DFT results

Calculations on BaCaZnBi<sub>2</sub> in Cmc2<sub>1</sub> with MACE-MPA-0 (machine-learned potential) yield a polycrystalline shear modulus in the Voigt-Reuss-Hill approximation of 17.09 GPa, a VRH Young's modulus of 43.00 GPa, a Poisson's ratio ν<sub>H</sub> in the Hill approximation of 0.258, a longitudinal acoustic velocity (polycrystalline average) of 2.843 km s⁻¹, a polycrystalline shear wave velocity of 1.623 km s⁻¹ and a Θ<sub>D</sub> (elastic) of 166.0 K.
With DFT-HSE06, we obtain for ordered Mg<sub>0.4</sub>Cd<sub>0.6</sub>S in I-4m2 a lattice constant a of 4.104 Å, a lattice constant c of 28.88 Å, a D<sub>calc</sub> of 3.729 g/cm^3 and a mean nearest-neighbor separation of 2.491 Å.
Calculations on ordered TaW<sub>4.5</sub>Mo<sub>0.5</sub> in P-3m1 (+1.6% (11-20) biaxial strain) with DFT-r2SCAN yield a D(E) averaged from about 0.4 eV below to about 0.4 eV above E<sub>F</sub> of 0.374 states/eV per atom, a total energy per atom referenced to zero strain of 12.22 meV per atom and a mean in-plane stress σ<sub>∥</sub> (positive = tensile) of 7.558 GPa.
Calculations on Ga<sub>6</sub>PAs<sub>5</sub> in R3 with GFN1-xTB (tight binding) yield an incompressibility of 57 GPa.
Calculations on Al<sub>4</sub>N<sub>2</sub>AsSb in P3m1 (5 GPa) with PET-OMat-S (machine-learned potential) yield an atomic volume of 15 A^3/atom.
Calculations on MnRu<sub>2</sub>As in P4/mmm (FM configuration) with HISS yield a computed energy gap of 0.0 eV.
Calculations on Pd<sub>2</sub>AgSn in P4/mmm with DFT-PBEsol yield a c<sub>33</sub> of 174.7 GPa, a c<sub>44</sub> of 39.76 GPa, a Poisson's ratio ν<sub>H</sub> in the Hill approximation of 0.392, a longitudinal acoustic velocity (polycrystalline average) of 4.154 km s⁻¹, a polycrystalline shear wave velocity of 1.754 km s⁻¹ and a Θ<sub>D</sub> (elastic) of 232.3 K.
With DFT-r2SCAN, we obtain for CaRuO<sub>4</sub> in I4<sub>1</sub>/amd a heat of formation of -1.8 eV per atom.
With DFT-HSE06, we obtain for Na2UF8 in No. 139 (biaxially strained by +3.6% in the (001) plane, cell otherwise fixed) a mean nearest-neighbor separation of 2.179 Å, a shortest F–neighbor distance in the first coordination shell of 2.106 Å and a distance from fluorine to the furthest atom in its first coordination sphere of 2.106 Å.
Calculations on Ta<sub>2</sub>PdPtGe<sub>2</sub> in Pmc2<sub>1</sub> with DFT-PBEsol yield a computed energy gap of 0.0 eV.
In the lab, SiO2 (P42/mnm) shows an optical gap of 8.75 eV (single crystal, 290 K, optical absorption threshold). With PBE0, we obtain for fluorite-type SiO<sub>2</sub> in Fm-3m a computed smallest valence-to-conduction band gap at the same k-point of 4.400 eV.
With MACE-MPA-0+D3(BJ) (machine-learned potential), we obtain for ordered NbReS<sub>3.5</sub>Te<sub>0.5</sub> in Pm ([010] axis strained uniaxially by +1%) a total energy per atom referenced to zero strain of 0.598 meV per atom and an applied uniaxial stress (σ > 0 for tension) of 1.002 GPa.
Experimentally, unstrained ZnTe (sphalerite, F-43m) has a band gap of 2.25 eV (at Γ). With r2SCANh, we obtain for ZnTe in P6422 (-1% biaxial strain in the (10-10) plane) a computed smallest valence-to-conduction band gap at the same k-point of 1.423 eV.
Calculations on SrFe<sub>2</sub>HfO<sub>6</sub> in P-6m2 with DFT (LDA) yield a total magnetic moment per atom of 1.0 μB/atom.
Calculations on ZrInAl<sub>2</sub> in P4/mmm with r2SCAN+rVV10 (remark: doubtful) yield a mean Fermi speed of 6.511 10⁵ m/s.
Calculations on ordered Sn<sub>0.5</sub>Ge<sub>0.5</sub>O<sub>2</sub> in I4<sub>1</sub>/amd with PET-OMat-S+D3(BJ) (machine-learned potential) yield a c<sub>44</sub> of 68.73 GPa, a Poisson's ratio ν<sub>H</sub> in the Hill approximation of 0.326, a longitudinal acoustic velocity (polycrystalline average) of 6.737 km s⁻¹, a polycrystalline shear wave velocity of 3.426 km s⁻¹ and a Θ<sub>D</sub> (elastic) of 503.5 K.
With TPSS, we obtain for ordered PtTe<sub>0.5</sub>Se<sub>0.5</sub> in P4/mmm (remark: doubtful: it includes the strain energy of another functional's geometry) a heat of formation of 0.0 eV per atom.
With PET-OMat-S (machine-learned potential), we obtain for MgAg<sub>2</sub>SnTe<sub>3</sub>Se in Ama2 a polycrystalline shear wave velocity of 1.528 km s⁻¹ and a Θ<sub>D</sub> (elastic) of 159.8 K.
Calculations on Ru<sub>2</sub>Ge<sub>3</sub> in R-3c (+0.5% (10-10) biaxial strain) with PBEsol+DMFT yield a largest screened d-shell local moment in the paramagnetic phase of 0.040 μ_B and a max. d-shell μ<sub>inst</sub> of 1.420 μ_B.
Calculations on ordered Ba<sub>0.5</sub>Sr<sub>0.5</sub>PtSi in P-6m2 with PET-OMAD-S (machine-learned potential) yield a c<sub>44</sub> of 24.20 GPa, a Poisson's ratio ν<sub>H</sub> in the Hill approximation of 0.364, a longitudinal acoustic velocity (polycrystalline average) of 3.707 km s⁻¹, a polycrystalline shear wave velocity of 1.712 km s⁻¹ and a Θ<sub>D</sub> (elastic) of 199.8 K.
With DFT-HSE06, we obtain for Pb<sub>3</sub>CdSSe<sub>3</sub> in Imm2 ([100] axis strained uniaxially by -1%) a computed energy gap of 1.2 eV.
Calculations on BAl<sub>4</sub>As<sub>4</sub>Sb in I-4m2 with DFT-PBEsol yield an atomic volume of 22 A^3/atom.
Calculations on Cd<sub>2</sub>Ge<sub>3</sub>O<sub>8</sub> in C2/m ([100] axis strained uniaxially by +1.2%) with DFT-r2SCAN yield a distance from oxygen to the furthest atom in its first coordination sphere of 2.021 Å and a mean strain normal to the load axis of -0.342 %.
Calculations on B5P2AsSb2 in P1 (P1 order with 56% unlike pairs) with TASK yield a hole effective mass (harmonic mean over directions) of 0.225 m_e.
With r2SCAN+rVV10, we obtain for TaWMo<sub>2</sub>Se<sub>8</sub> in P-6m2 a computed energy gap of 0.0 eV.
With rev-vdW-DF2, we obtain for PdS<sub>6</sub>Br<sub>2</sub> in P-1 ([001] axis strained uniaxially by +0.5%) a m<sub>e</sub>* of 1.08 m_e.
Calculations on Al<sub>3</sub>BP<sub>3</sub>Sb in Amm2 with MACE-MPA-0 (machine-learned potential) yield a Θ<sub>D</sub> (elastic) of 440.1 K.
Calculations on ordered Mg<sub>0.2</sub>Hg<sub>0.8</sub>Se<sub>0.2</sub>Te<sub>0.8</sub> in Imm2 (with the lattice vectors of CdHg<sub>4</sub>SeTe<sub>4</sub>) with DFT-HSE06 yield a computed energy gap of 0.4 eV.
With mTASK, we obtain for Ga<sub>4</sub>Al<sub>2</sub>N<sub>5</sub>P in Cm a computed smallest valence-to-conduction band gap at the same k-point of 1.043 eV.
With SCAN+rVV10, we obtain for ordered Cs<sub>2</sub>Zn<sub>0.5</sub>Cd<sub>0.5</sub>SbH in Pm ([001] axis strained uniaxially by -0.5%) a computed smallest valence-to-conduction band gap at the same k-point of 1.418 eV.
With RPA@r2SCAN, we obtain for GeS2 in P63/mmc a structural energy difference relative to the P3121 form of 454.8 meV per atom.
Calculations on Pt2Ni3Pb4 in P3m1 (on the lattice of Pt2Ni3Sn4) with DFT-PBEsol yield a D(E) averaged from about 0.2 eV below to about 0.2 eV above E<sub>F</sub> of 0.478 states/eV per atom, a polycrystalline shear modulus in the Voigt-Reuss-Hill approximation of 53.54 GPa, a VRH Young's modulus of 146.0 GPa, a c<sub>11</sub> of 239.2 GPa, a c<sub>12</sub> of 161.5 GPa and a c<sub>13</sub> of 130.5 GPa.